1. C<sub>2</sub>H<sub>2</sub>N<sub>2</sub>O [Pnma, #62], external pressure of 2 GPa: HSE06+D3 calculated smallest direct gap 5.323 eV
2. rhombohedral BaTiO3 [R3m]: HSE06 calculated smallest direct gap 4.335 eV; vs observed: BaTiO3 (tetragonal, P4mm): smallest direct gap = 3.13 eV (single crystal, 298 K, from k^2 extrapolation, optical absorption edge)
3. Hg<sub>3</sub>PbSSe<sub>3</sub> [P3m1, #156], under biaxial strain of -1.5% in the (0001) plane: PBE0 (remark: doubtful) calculated smallest direct gap 1.327 eV
4. ZrTiS4 [P2/m], -1.5% biaxial strain in the (100) plane: HSE06+D3 calculated smallest direct gap 1.076 eV, E<sub>strained</sub> − E<sub>unstrained</sub> 5.892 meV atom⁻¹, half-trace of the in-plane stress tensor (compression negative) -2.720 GPa
5. cadmium oxide [P6<sub>3</sub>mc, #186]: r2SCAN0 calculated smallest direct gap 1.873 eV; vs observed: CdO (Fm-3m): smallest direct gap = 2.3 eV (approximate)
6. Lu<sub>2</sub>O<sub>12</sub>Pb<sub>2</sub>W<sub>2</sub>Zn [R-3, #148], at the lattice parameters of Pb<sub>2</sub>La<sub>2</sub>ZnW<sub>2</sub>O<sub>12</sub>: r²SCAN calculated smallest direct gap 3.039 eV
7. rhombohedral AgBiSe2 [R-3m]: HSE06 calculated smallest direct gap 1.418 eV
8. mercury gallium selenide [I-4, #82], at the lattice parameters of HgGa<sub>2</sub>S<sub>4</sub>: PBEsol calculated smallest direct gap 1.016 eV; vs observed: unstrained HgGa2Se4 (thiogallate, I-4): smallest direct gap = 1.95 eV (300 K, optical)
9. BaBrHO [P6<sub>3</sub>mc, #186], at the lattice parameters of SrHOBr: TASK calculated smallest direct gap 6.894 eV
10. GaInO<sub>6</sub>Sc<sub>2</sub> [R3, #146]: PBEsol calculated smallest direct gap 3.250 eV
11. W2CrSe4Te2 [P3m1], +1.5% biaxial strain in the (0001) plane, other dimensions held: rev-vdW-DF2 calculated smallest direct gap 0.613 eV
12. NaO<sub>4</sub>Rb<sub>2</sub>Sb [I-4, #82], at the lattice parameters of K<sub>2</sub>NaSbO<sub>4</sub>: LDA calculated smallest direct gap 2.670 eV
13. vacancy-ordered double perovskite rubidium hexachloroplatinate, +1% (001) biaxial strain, out-of-plane dimension fixed: DD-RSH-CAM calculated smallest direct gap 5.030 eV
14. GeSSe [P6<sub>3</sub>mc, #186], at the lattice parameters of SnSSe: LAK calculated smallest direct gap 0.811 eV
15. PbS<sub>2</sub>Zn [I-42d, #122]: evGW0@r2SCAN calculated smallest direct gap 1.963 eV
16. BiMgPSn [I2<sub>1</sub>2<sub>1</sub>2<sub>1</sub>, #24]: r2SCANh calculated smallest direct gap 0.665 eV
17. AlSI [P21/m]: DD-RSH-CAM calculated smallest direct gap 3.140 eV
18. AgBiCuK<sub>4</sub>Sb [Cm, #8], uniaxially strained by +1% along [001]: GW (G0W0 from r2SCAN) calculated smallest direct gap 1.956 eV
19. C<sub>38</sub>H<sub>40</sub>Cl<sub>6</sub>N<sub>6</sub>O<sub>2</sub>S<sub>2</sub> [P-1, #2]: AM05 calculated smallest direct gap 0.627 eV
20. AlGaMgSSe<sub>2</sub>Te [P1, #1]: evGW@r2SCAN calculated smallest direct gap 3.565 eV
21. InSbSe [Cm, #8]: HSE06 calculated smallest direct gap 1.940 eV
22. corundum-type gallium oxide, under biaxial strain of +1.2% in the (10-10) plane: HSE06 calculated smallest direct gap 4.631 eV, E<sub>strained</sub> − E<sub>unstrained</sub> 3.178 meV atom⁻¹, half-trace of the in-plane stress tensor (compression negative) 4.571 GPa; vs observed: unstrained Ga2O3 (corundum, R-3c): smallest direct gap = 5.32 eV
23. BaS<sub>6</sub>SnSr<sub>4</sub> [C2/m, #12]: WC calculated smallest direct gap 2.213 eV
24. Cu2ZnGeSe4 [Pmn21]: GW (G0W0 from r2SCAN) calculated smallest direct gap 0.617 eV; vs observed: Cu2ZnGeSe4 (I-4): band gap = 1.38 eV (powder, diffuse reflectance)